Simulation summary

[DFT-PBEsol] Cd2K2SnTe4 (C2/m): bulk modulus B0 = 21 GPa
[DFT-PBEsol] CHf2N3Ti2 (Pmmm): heat of formation = -1.67 eV per atom
[vdW-DF] AuCuLi2Te2 (P-6m2): density of states within about 0.2 eV of the Fermi energy = 0.020 states/eV per atom
[DFT-HSE06] CaSr3S4 (P4/mmm), +3% biaxial strain in the (100) plane, other dimensions held: theoretical VBM–CBM gap = 3.48 eV
[DFT-r2SCAN] ordered Hg0.2Zn0.8Te (P3m1) (remark: without LO-TO splitting): top zone-centre optical mode = 199 cm^-1
[PET-MAD-S 1.6+D3(BJ) (machine-learned potential)] Bi2F2STe (P3m1): lowest zone-center optical phonon frequency (negative if imaginary) = 14.60 cm^-1
[r²SCAN+D3(BJ)] BaHIO (P63mc): harmonic mean of the directional hole effective masses = 1.162 m_0
[r²SCAN+rVV10] Pb2AlNbO6 (P4/mmm): harmonic mean of the directional hole effective masses = 0.479 m_0
[WC] HgPbSeTe (Cm) (remark: doubtful: it includes the strain energy of another functional's geometry): heat of formation = -0.24 eV per atom
[DFT-HSE06] In3Al2N3As2 (R3m): heat of formation = -0.11 eV per atom
[r²SCAN+rVV10] CuPt3 (P63/mmc): density of states within about 0.2 eV of the Fermi energy = 0.880 states/eV per atom
[DFT-HSE06] trirutile-type Bi2MgO6: theoretical lowest direct bandgap = 1.211 eV [lab value: band gap 1.66 eV (trirutile, powder, UV-Vis diffuse reflectance)]